{"compound": "V3TaSi2C2", "space_group": "P3m1, #156", "method": "DFT-HSE06", "formation energy [eV per atom]": -0.64}
{"compound": "Zn2TiSi", "space_group": "P4/mmm, #123", "system": "-2% biaxial strain in the (001) plane", "method": "DFT-r2SCAN", "remark": "without LO-TO splitting", "highest zone-center phonon [cm⁻¹]": 370}
{"compound": "Zn3S2Te", "space_group": "P63mc", "method": "DFT-PBEsol", "remark": "without LO-TO splitting", "highest zone-center phonon [cm⁻¹]": 333}
{"compound": "CaBaN4", "space_group": "C2, #5", "system": "-1% biaxial strain in the (001) plane", "method": "DFT-PBEsol", "remark": "without LO-TO splitting", "highest zone-center phonon [cm⁻¹]": 1601}
{"compound": "ZrSnGe2O8", "space_group": "Imm2", "method": "DFT-r2SCAN", "remark": "without LO-TO splitting", "highest zone-center phonon [cm⁻¹]": 838}
{"compound": "Au4CuY", "space_group": "R3m, #160", "method": "DFT-PBEsol", "bulk modulus [GPa]": 143}
{"compound": "güggenite (Cu2MgO3)", "method": "MACE-MPA-0 (machine-learned potential)", "volume [Å³ per atom]": 10.4, "measured": "volume = 9.94 Å³/atom (diffraction)"}
{"compound": "Ga3ZnY", "space_group": "I4mm, #107", "method": "DFT-PBEsol", "remark": "without LO-TO splitting", "highest zone-center phonon [cm⁻¹]": 272}
{"compound": "In4BAs4Sb", "space_group": "R3m, #160", "method": "DFT-r2SCAN", "volume [Å³ per atom]": 26.9}
{"compound": "Zn2Mg3O5", "space_group": "C2/m, #12", "system": "-1.5% biaxial strain in the (010) plane", "method": "rigid-ion Morse (force field)", "lowest optical phonon at the zone centre (negative if imaginary) [cm⁻¹]": 152.2}
{"compound": "MgLaPt2Al2", "space_group": "P-3m1", "method": "SevenNet-l3i5 (machine-learned potential)", "remark": "without LO-TO splitting", "highest zone-center phonon [cm⁻¹]": 279}
{"compound": "Sr2SeH2", "space_group": "I4/mmm, #139", "system": "+4.5% shear strain between [110] and [001]", "method": "TASK", "theoretical band gap [eV]": 3.71}
{"compound": "Al2PtRu2Ti", "space_group": "Cmmm, #65", "method": "DFT-PBEsol", "shear modulus (Hill average) [GPa]": 117.1, "Young's modulus (Hill average) [GPa]": 299.0, "Poisson's ratio (Hill average)": 0.277, "longitudinal speed of sound in a polycrystal [km/s]": 6.150, "transverse speed of sound in a polycrystal [km/s]": 3.417, "elastic Debye temperature [K]": 472.7}
{"compound": "AgPdSrBa", "space_group": "F-43m, #216", "method": "HISS", "volume [Å³ per atom]": 30.7}
{"compound": "B2Ga4As3Sb3", "space_group": "P3m1", "method": "DFT-r2SCAN", "formation energy [eV per atom]": 0.11}
{"compound": "SrW2Si2C", "space_group": "P4/mmm", "method": "SOGGA11", "lowest optical phonon at the zone centre (negative if imaginary) [cm⁻¹]": 117.1}
{"compound": "W2VSi6", "space_group": "C222", "method": "DFT-PBEsol", "density of states within about 0.2 eV of the Fermi level [states/eV per atom]": 0.279, "shear modulus (Hill average) [GPa]": 166.8, "Young's modulus (Hill average) [GPa]": 399.3, "Poisson's ratio (Hill average)": 0.197, "longitudinal speed of sound in a polycrystal [km/s]": 7.291, "transverse speed of sound in a polycrystal [km/s]": 4.481}
{"compound": "Ag3AuSc4", "space_group": "P4/mmm, #123", "method": "PET-OMat-S (machine-learned potential)", "volume [Å³ per atom]": 20.2}
{"compound": "Ti2ScN", "space_group": "Cmmm, #65", "method": "PET-MAD-S 1.6 (machine-learned potential)", "shear modulus (Hill average) [GPa]": 72.15, "Young's modulus (Hill average) [GPa]": 179.4, "Poisson's ratio (Hill average)": 0.243, "longitudinal speed of sound in a polycrystal [km/s]": 7.051, "transverse speed of sound in a polycrystal [km/s]": 4.106, "elastic Debye temperature [K]": 549.8}
{"compound": "SnSi2Ge", "space_group": "Imm2, #44", "method": "DFT-r2SCAN", "volume [Å³ per atom]": 24.0}
{"compound": "SnCuAgTi", "space_group": "F-43m, #216", "system": "on the lattice of TiRhCuSn", "method": "vdW-DF2", "remark": "doubtful", "density of states within about 0.2 eV of the Fermi level [states/eV per atom]": 1.000, "mean Fermi velocity [10⁵ m/s]": 2.251, "largest spin moment on one atom [μB]": 0.000}
{"compound": "Au3BiS4", "space_group": "I-42m", "method": "DFT-r2SCAN", "formation energy [eV per atom]": 0.05}
{"compound": "A15 SnTa3", "system": "-3.6% biaxial strain in the (001) plane", "method": "vdW-DF3-opt1", "density of states within about 0.2 eV of the Fermi level [states/eV per atom]": 0.980, "energy relative to the unstrained cell [meV/atom]": 54.12, "mean in-plane stress, positive in tension [GPa]": -14.79}
{"compound": "Sc2Ru3Ga", "space_group": "Cmmm", "method": "DFT-HSE06", "volume [Å³ per atom]": 15.2}
{"compound": "Ga5InSb5As", "space_group": "P3m1, #156", "method": "DFT-PBEsol", "formation energy [eV per atom]": -0.11}
{"compound": "CdGaAsSe", "space_group": "R3m", "system": "on the lattice of CdGaAsS", "method": "MACE-MPA-0 (machine-learned potential)", "lowest optical phonon at the zone centre (negative if imaginary) [cm⁻¹]": 42.85}
{"compound": "Mg3Zr2TiPd6", "space_group": "Immm", "method": "DFT-HSE06", "theoretical band gap [eV]": 0.00}
{"compound": "L12 Fe3Ge", "system": "-2% uniaxial strain along [111]", "method": "DFT-HSE06", "density of states within about 0.2 eV of the Fermi level [states/eV per atom]": 0.323, "spin polarisation near the Fermi level [%]": -24.97, "largest spin moment on one atom [μB]": 3.021, "energy relative to the unstrained cell [meV/atom]": 3.826, "uniaxial stress, positive in tension [GPa]": -4.817, "measured": "unstrained Fe3Ge (Pm-3m): ordered moment = 2.2 μB (for Fe, by magnetisation measurements)"}
{"compound": "HfRb2Cl6", "space_group": "P-3m1, #164", "method": "DFT-PBEsol", "formation energy [eV per atom]": -2.04}
{"compound": "Sr2LiNS", "space_group": "P4/mmm, #123", "method": "DFT-PBEsol", "bulk modulus [GPa]": 57}
{"compound": "B4N2PAs", "space_group": "P3m1, #156", "method": "GFN1-xTB (tight binding)", "shear modulus (Hill average) [GPa]": 152.5, "Young's modulus (Hill average) [GPa]": 368.9, "elastic constant C11 [GPa]": 399.6, "elastic constant C12 [GPa]": 104.9, "elastic constant C13 [GPa]": 79.33}
{"compound": "LuSi", "space_group": "Cmcm, #63", "method": "DFT-r2SCAN", "remark": "without LO-TO splitting", "highest zone-center phonon [cm⁻¹]": 361}